Computed values

RPA on RPBE's orbitals, for r2SCAN+rVV10's lowest face predicts that Dy2NiSb4 (P-4m2) has a surface formation energy calculated within the random-phase approximation (RPA) of 0.94 J m⁻².
r2SCAN+rVV10 gives the (10-12) surface of K3Bi2I6Br3 (P-3m1) (remark: perhaps lowered by a distortion) a surface formation energy of 0.15 J m⁻².
DFT (r2SCAN) gives the (110) surface plane of LiBiSi2O6 (C2/c) a surface formation energy of 0.56 J m⁻².
DFT (r2SCAN) predicts that low kalsilite (KAlSiO4) has a ΔH_f of -3.02 eV per atom. As measured, KAlSiO4 (P63) has a formation enthalpy of -2131.4 kJ/mol (kalsilite, 298.15 K).
the study of doping limits (r2SCAN, against HSE06's band edges) predicts that BiInO4 (P2/c) has an n-type doping limit below the CBM of -1.63 eV and an E_pin(p-type) − E_VBM of 1.71 eV.
DFT (r2SCAN) predicts that the (111) surface plane of Fe6Ge5 (C2/m) has a surface formation energy of 1.12 J m⁻².
hybrid DFT (HSE06) predicts that Ag2HgSnSe2S2 (Pc) has a computed smallest direct band-gap energy E_g,dir of 1.00 eV, a ρ of 5.89 g/cc and an E_compound − E_competing phases of -3 meV atom⁻¹.
r2SCAN+U gives AlVMoO7 (Pnma) a ρ of 3.38 g/cc and an E_compound − E_competing phases of 0 meV atom⁻¹.
HSE06+D3 gives ZnAlPSe (R3m) a computed E_g of 2.85 eV.
DFT (r2SCAN) gives NiCu5 (P-3m1) (remark: the magnetic order is undecided) a net spin moment of 0.00 μ_B/atom.
DFT (r2SCAN) gives interstitial B in Pd6B (C2/c) a B binding energy (one added atom) of 0.90 eV, a volume occupied by a single inserted B atom of 8.4 Å^3 and a B-induced change in net cell magnetic moment (one atom added) of 0.00 μ_B.
DFT (r2SCAN) predicts that fluorite-type platinum dialuminide (Fm-3m) has a bulk modulus of 143 GPa.
r2SCAN+rVV10 gives the (111) surface of Fe5B6 (Cmmm) a surface formation energy of 2.22 J m⁻².
DFT (r2SCAN) predicts that Ti16C (P-3m1) (no spin) has a ΔH_f of -0.10 eV per atom.
DFT (r2SCAN) gives Ti2GeSi3 (Pmmn) a net spin moment of 0.00 μ_B/atom.
DFT (r2SCAN) gives Na in an interstitial position in Gd2ZrO5 (Cmcm) (remark: may include the filling of a band) a Na binding energy (one added atom) of -1.05 eV and an insertion voltage V_ins (one Na atom added) of -1.05 V.
DFT (r2SCAN) gives the (101) surface plane of Ba3Al2P4 (Pnma) a surface formation energy of 0.56 J m⁻².
PET-MAD, by classical dynamics predicts that Ba2ZnO3 (C2/c) (element: O, temperature: 1200, vacancies: 2) has a base-10 logarithm of the oxygen tracer diffusivity D* (or its upper bound) at 1200 K and 2% vacancies on the O sublattice, by MD using a universal MLIP of -7.62 cm²/s, a log₁₀ O-ion conductivity (or upper bound) at 1200 K with 2% O vacancies from MD with a universal interatomic potential of -2.19 S/cm and an Arrhenius barrier E_act for O diffusion at a vacancy fraction of 2% on O sites, by MD with a universal ML force field of 1.05 eV.
r2SCAN+rVV10 predicts that olivine-type NaGdGeO4 (remark: the magnetic order is undecided) has a net spin moment of 0.00 μ_B/atom. Measurements on NaGdGeO4 (Pnma) find a saturation moment per atom of 1.01 μB (polycrystal, in a saturating field, 0.4 K, saturation magnetisation in fields up to 7 T).
DFT (r2SCAN) gives TiCo4Ga3 (I4/mmm) an average volume per atom of 12.0 Å³/atom.
RPBE predicts that the (001) surface plane of Nb5Os (Cmmm) has an adsorption energy of intact N2 (RPBE) of -1.93 eV.
DFT (r2SCAN) predicts that GdPdCd (P-62m) has an average volume per atom of 22.0 Å³/atom. As measured, it has a volume of 21.67 Å³/atom (diffraction).
the study of doping limits (r2SCAN+rVV10, against HSE06's band edges) predicts that Ga2SeS (P-3m1) has an E_pin(p-type) − E_VBM of -0.26 eV.
DFT (r2SCAN) gives Y3Ag (Pnma) a net spin moment of 0.00 μ_B/atom.